We ran HISS on AuAg4Zn4 [I4/mmm] and found that its cell volume per atom is 16.2 Å3/atom.
We ran r2SCAN+D3(BJ)-ATM on rhombohedral BaTiO3 and found that its cell volume per atom is 12.9 Å3/atom. As measured, it has a volume of 12.84 Å³/atom (diffraction).
When Sn3CGe2 [P-4m2] (-0.75% uniaxial strain along [001]) is calculated with r2SCAN, the cell volume per atom is 24.0 Å3/atom.
When WTa2S2Se4 [Cm] is calculated with r2SCAN+D3(BJ), the cell volume per atom is 20.7 Å3/atom.